{"formula": "orthorhombic GeSi2O6", "sg": "C222", "case": "-0.5% biaxial strain in the (001) plane", "xc": "HSE06@PBE", "computed band-gap energy [eV]": 6.72}
{"formula": "LiNbO3-type MgTiO3", "sg": "R3c", "xc": "PBE+U", "m_h* (harmonic average over directions) [m₀]": 1.800}
{"formula": "orthorhombic Na5LiS6", "sg": "Amm2", "xc": "DFT-r2SCAN", "average electron effective mass [m₀]": 0.39}
{"formula": "hexagonal SnGe3", "sg": "P63mc", "xc": "SCAN", "D(E) averaged from about 0.2 eV below to about 0.2 eV above E_F [states/eV per atom]": 0.042}
{"formula": "tetragonal NiCuAl2", "sg": "P4/mmm", "case": "+3% biaxial strain in the (001) plane", "xc": "PET-OMAD-S (machine-learned potential)", "E(ε) − E(0) [meV/atom]": 6.815, "average in-plane normal stress (+ tensile, − compressive) [GPa]": 3.218}
{"formula": "orthorhombic LiC", "sg": "Immm", "case": "+3% uniaxial strain along [001]", "xc": "PBE+D3(BJ)", "E(ε) − E(0) [meV/atom]": 2.563, "tension-positive uniaxial stress [GPa]": 2.504}
{"formula": "Bi2O2Se", "sg": "I4/mmm", "case": "-3% uniaxial strain along [001]", "xc": "DFT-PBEsol", "unit-cell edge length a [angstrom]": 3.899, "unit-cell parameter c [angstrom]": 11.78, "mass per unit volume [g/cm³]": 9.804, "average nearest-neighbor distance [angstrom]": 2.497, "shortest O–neighbor distance in the first coordination shell [angstrom]": 2.311, "first-shell O bond distance (max.) [angstrom]": 2.311, "experiment": "unstrained Bi2O2Se (tetragonal layered, I4/mmm): a = 3.88, c = 12.16 Å"}
{"formula": "trigonal PdAu6BiIn2", "sg": "P3m1", "xc": "AM05", "D(E) averaged from about 0.2 eV below to about 0.2 eV above E_F [states/eV per atom]": 0.375}
{"formula": "SnGeBi4Se8", "case": "sheet", "xc": "vdW-DF-cx", "remark": "doubtful: it includes the strain energy of another functional's geometry", "enthalpy of formation [eV per atom]": -0.31}
{"formula": "hexagonal VReS4", "sg": "P-6m2", "case": "+3% biaxial strain in the (0001) plane, other dimensions held", "xc": "DFT (LDA)", "computed band-gap energy [eV]": 0.00}
{"formula": "PbSbAsO6", "sg": "P-31c", "case": "+2.4% biaxial strain in the (0001) plane", "xc": "DFT-PBEsol", "remark": "doubtful", "E(ε) − E(0) [meV/atom]": 13.74}
{"formula": "CsCl-type RuZr", "xc": "DFT-PBEsol", "mass per unit volume [g/cm³]": 9.456, "average nearest-neighbor distance [angstrom]": 2.799, "unit-cell edge length a [angstrom]": 3.232, "mean Zr-site bond distance (CN = 8) [angstrom]": 2.799, "experiment": "a = 3.25 Å (diffraction)"}
{"formula": "tetragonal Ca2SbNbO6", "sg": "P4/mmm", "xc": "BLYP", "volume per atom [Å³ per atom]": 14.9}
{"formula": "orthorhombic Ge2N2O", "sg": "Cmc21", "case": "+0.5% biaxial strain in the (001) plane", "xc": "DFT-PBE", "average electron effective mass [m₀]": 0.31}
{"formula": "L10 CuNi", "case": "+2% uniaxial strain along [100]", "xc": "DFT-PBEsol", "computed band-gap energy [eV]": 0.00}
{"formula": "trigonal KAlMo2O8", "sg": "P-3m1", "case": "at 4.5 GPa", "xc": "optB88-vdW", "computed band-gap energy [eV]": 3.68}
{"formula": "Mn6InGaC2", "sg": "P4/mmm", "case": "+3% biaxial strain in the (001) plane", "xc": "DFT-PBE", "volume per atom [Å³ per atom]": 12.1}
{"formula": "Ti2CO2", "sg": "I-4m2", "xc": "DFT-PBE", "softest optical mode frequency at q = 0 (negative if unstable) [cm^-1]": 157.3}
{"formula": "rhombohedral Nb5Al2C3", "sg": "R-3m", "xc": "DFT-PBEsol", "unit-cell edge length a [angstrom]": 3.093, "unit-cell parameter c [angstrom]": 49.37, "mass per unit volume [g/cm³]": 6.753, "average nearest-neighbor distance [angstrom]": 2.308, "shortest C–neighbor distance in the first coordination shell [angstrom]": 2.162, "first-shell C bond distance (max.) [angstrom]": 2.219}
{"formula": "Cu2O", "sg": "Pn-3m", "xc": "rev-vdW-DF2", "bulk elastic modulus [GPa]": 119, "experiment": "bulk modulus 110 GPa (cuprite, 300 K, adiabatic)"}
{"formula": "trigonal Zr2Si3C5", "sg": "P3m1", "xc": "PET-OMat-S (machine-learned potential)", "elastic tensor component C44 [GPa]": 11.76, "polycrystalline Poisson's ratio ν (Hill average)": 0.361}
{"formula": "trigonal Zn2SSe", "sg": "P3m1", "case": "-4.5% biaxial strain in the (0001) plane", "xc": "DFT-PBE", "average electron effective mass [m₀]": 0.14}
{"formula": "Ti6InPb", "sg": "P-6m2", "case": "-3% biaxial strain in the (11-20) plane", "xc": "PET-OMAD-S (machine-learned potential)", "volume per atom [Å³ per atom]": 17.5}
{"formula": "rhombohedral SiGe", "sg": "R-3m", "case": "+1.5% biaxial strain in the (0001) plane", "xc": "DFT-HSE06", "computed E_g (direct) [eV]": 0.929}